Simulation summary

| Compound | Symmetry | Case | Method | Result | experimental value |
|---|---|---|---|---|---|
| Cs5I4Br | R-3m | gap: HSE06 | the Bethe-Salpeter equation (on r2SCAN's bands) | lowest singlet exciton binding energy from the Bethe–Salpeter equation 0.632 eV; first bright exciton energy above S_1 0.000 meV; total oscillator strength f_tot of the first bright exciton 3.16 per nm³; lowest bright exciton oscillator strength for optimally polarised light 4.7 per nm³ | - |
| Ca2CuZn2P3 | P63/mmc | - | r2SCAN+rVV10 | theoretical band gap 0.4 eV | - |
| La2MgSnO6 | R-3 | - | r2SCANh | theoretical band gap 6.0 eV | - |
| Na7Mn2Cl8F3 | R-3m | - | r2SCAN | mass density 2.49 g/cm3; energy above the lowest-energy combination of other phases 55 meV atom⁻¹; cohesive energy 3.54 eV atom⁻¹ | - |
| NiCoAlO4 | P2/c | - | r2SCAN+U | highest magnetic moment on any atom 1.68 μB; magnetisation μ_0M 0.00 T; ferromagnetic stabilization energy relative to the lowest competing magnetic order -5 meV per magnetic atom | - |
| Cs3W2Br9 | R3m | - | r2SCAN+rVV10 | cell volume per atom 32 Å³ per atom | - |
| Pd4Sn7Bi | C2/c | - | r2SCAN | shear modulus G 26 GPa; Young's modulus E 70 GPa | - |
| Th6ScHg3 | P63mc | - | r2SCAN | mass density 11.29 g/cm3; energy above the lowest-energy combination of other phases 122 meV atom⁻¹; cohesive energy 4.21 eV atom⁻¹; electronic DOS g(E_F) 1.22 per eV per atom | - |
| Cs2MnCl4F2 | I4/mmm | - | a test of r2SCAN+U+rVV10's magnetic order (no splitting calculated) | mean AM spin splitting at the HSE06 level 0.000 eV | - |
| BiSI | I4/m | - | r2SCAN | mass density 4.41 g/cm3; energy above the lowest-energy combination of other phases 34 meV atom⁻¹; cohesive energy 2.62 eV atom⁻¹ | BiSI (paraelectric phase I, Pnma): density = 6.6 g/cm³ |
| HfNF | P21/c | - | r2SCANh | total magnetic moment per atom 0.0 Bohr magnetons per atom | - |
| MnPt | P4/mmm | transition: Néel | PBE linear response, mean field | mean-field Néel temperature T_N from linear-response theory 1208 K | - |
| Zr6FeAl2 | P-62m | - | PBEsol | cell volume per atom 20 Å³ per atom | volume = 20.29 Å³/atom (diffraction) |
| Na2MgSi | P63/mmc | - | r2SCAN | heat of formation -0.1 eV atom⁻¹ | - |
| P4N2H4S4 | P1 | - | r2SCAN+D4 | mass density 1.96 g/cm3; energy above the lowest-energy combination of other phases 73 meV atom⁻¹ | - |
| Nb2NTe2 | R-3m | - | PBE | heat of formation -0.6 eV atom⁻¹ | - |